Crystal, Space group, Case, Method, Remark, Result, measured
PdTa, "P4/nmm, No. 129", "Bi_Pd, 1 in 16", GGA-PBEsol, -, substitution energy E_sub 2.3 eV, -
HoSI, Pmmn, "sheet, 1 layer", rVV10, -, VBM depth below vacuum 6.4 eV, -
(100) In₄GeS₃ surface, "I4/mmm, No. 139", 8.4 Å film, BEEF-vdW, -, electron work function 4.4 eV, -
Sb₂Te₅, "C2/m, No. 12", -, rVV10, -, E_f 0.0 eV/atom, -
(110) Ga₂Ca₄N surface, "I4₁/amd, No. 141", 8.4 Å film, HISS, -, DOS within ~0.2 eV of E_F 0.265 states/eV per atom, -
TiSrN₂, -, "(100) thin film, about 10 Å thick, with Ge for the outermost Ti", HSE, -, VBM depth below vacuum 4.4 eV, -
B2 PdMn, -, "Cd_Mn, 1 in 16", GGA-PBEsol, -, DOS within ~0.4 eV of E_F 0.611 states/eV per atom; degree of spin polarisation around E_F -4.03 %; net magnetic moment of the simulation cell (spin only) 4.311 Bohr magnetons; maximum site-projected spin moment 3.882 Bohr magnetons, -
γ-silicon nitride, "Fd3̄m, No. 227", "Rh_Si (4-fold site), 16.7% Rh", PBEsol+SOC, "doubtful: the moment doesn't fit the electron count, so bands are partly filled on this k-mesh", net magnetic moment of the simulation cell (spin only) 0.502 Bohr magnetons; maximum site-projected spin moment 0.310 Bohr magnetons; maximum on-site orbital magnetic moment (absolute value) 0.068 Bohr magnetons, -
alpha-osmium tetraphosphide, "P2₁/c, No. 14", -, optB88-vdW, -, calculated largest spacing between adjacent energy levels near the Fermi level 0.711 eV; calculated energy gap between occupied and unoccupied states 0.711 eV, "band gap = 0.4 eV (r, CdP4 type, powder, 300 to 500 K, thermal gap, twice the resistivity activation energy, resistivity vs temperature)"
Al₂CuNi₃, "P4/mmm, No. 123", -, GGA-PBEsol, -, min. optical phonon freq. at Γ (imag. as negative) 148.3 1/cm, -
Cd5S2Se3, I-4m2, "neutral S vacancy, 30-atom cell, from the pure elements", PET-OMAD-S (machine-learned potential), -, ΔE_f 2.7 eV, -
Ga₂SrSi₂, "P3̄m1, No. 164", -, sX-LDA, -, calculated band-gap energy 0.0 eV, -
Cu₄Ca₃, "R3̄, No. 148", "Ag_Cu (site 1 of 3), 1 in 16", HSE, -, DOS within ~0.4 eV of E_F 0.381 states/eV per atom, -
(100) GaPt₂Zr₂ surface, "C2/c, No. 15", 17.7 Å film, r²SCAN, -, average distance from each atom to its closest neighbor 2.632 Å; film thickness measured between the outermost atomic centers 15.93 Å; shortest interatomic distance d_min 2.514 Å, -
PbZnBa, "P6₃/mmc, No. 194", -, vdW-DF3-opt1, -, calculated energy gap between occupied and unoccupied states 0.000 eV, -
NbW3S6Se2, P3m1, "P substituting for Se (site 2 of 2), 1 in 8", r2SCAN+D3(BJ), -, cell parameter a 3.241 Å; lattice constant c 24.80 Å; average bond length at the dopant site (3 nearest neighbors) 2.422 Å; atomic volume change ΔΩ/Ω_0 -0.707 %, -
Ag₂SrBaAsSb, "Imm2, No. 44", -, optB88-vdW, -, DOS within ~0.4 eV of E_F 0.081 states/eV per atom, -
PdV₇, "I4/mmm, No. 139", "Vac_V× (next to 2 Pd and 12 V), 32-atom cell", HSE, -, DOS within ~0.4 eV of E_F 0.775 states/eV per atom, -
AgZnRh₄Sc₂B, "I4mm, No. 107", -, GGA-PBEsol, -, bulk modulus B 175 GPa, -
Ba2CN2I2, C2/m, "(010) surface, 7.1 Å film", HISS, -, VBM depth below vacuum 6.0 eV, -
SnGe₅, "P6₃mc, No. 186", "Bi_Ge (site 4 of 5), 1 in 40", r²SCAN, doubtful, net magnetic moment of the simulation cell (spin only) 0.000 Bohr magnetons; maximum site-projected spin moment 0.000 Bohr magnetons, -
(100) Pb₂SeTe surface, "I4₁/amd, No. 141", 9.4 Å film, HSE, -, calculated smallest valence-to-conduction band gap at the same k-point 1.045 eV, "bulk PbSe0.5Te0.5 (alloy, Fm-3m): band gap = 0.3 eV (300 K, optical gap)"
(010) AuPd₅ surface, "C2/m, No. 12", 16.6 Å film, HSE12s, doubtful: it includes the strain energy of another functional's geometry, surface energy 1.5 J/m2, -
Y2IrNi, Fm-3m, "(110) surface, 9.5 Å film", MACE-MPA-0 (machine-learned potential), -, surface energy 1.0 J/m2, -
Ni₂Y₂O₅, "P4₂/m, No. 84", -, r²SCAN, -, G_Hill 72.63 GPa; Young's modulus (Voigt–Reuss–Hill average) 191.2 GPa; elastic stiffness coefficient c11 276.9 GPa; elastic stiffness coefficient c12 121.3 GPa; elastic stiffness coefficient c13 94.26 GPa; elastic stiffness coefficient c33 402.4 GPa, -
A15 SnMo₃, -, "La_Mo, 16.7% La", r2SCAN+D3(BJ)-ATM, -, DOS within ~0.4 eV of E_F 0.708 states/eV per atom, -
MgCa₂S₃, "Immm, No. 71", -, DSH, -, 50th-percentile optical transition energy 8.432 eV, -
indium antimonide, -, "Na_In, 1 in 16", r²SCAN, doubtful, substitution energy E_sub 1.1 eV, -
Ga₃Cu₈Ca₃, "P1̄, No. 2", "Sc_Ca (15-fold site), 1 in 6", HISS, -, DOS within ~0.4 eV of E_F 0.321 states/eV per atom, -
(100) AlGaAu₂Ba surface, "P4/nmm, No. 129", 9.2 Å film, OFR2, -, DOS within ~0.2 eV of E_F 0.676 states/eV per atom, -
YLa₃O₆, "Cm, No. 8", -, r²SCAN, doubtful, harmonic mean of the directional hole effective masses 2.207 m₀, -
Bi₂Ge₃O₉, "P6₃/m, No. 176", -, r²SCAN, -, cell parameter a 6.993 Å; lattice constant c 9.912 Å, "a = 7.006, c = 9.786 Å (diffraction)"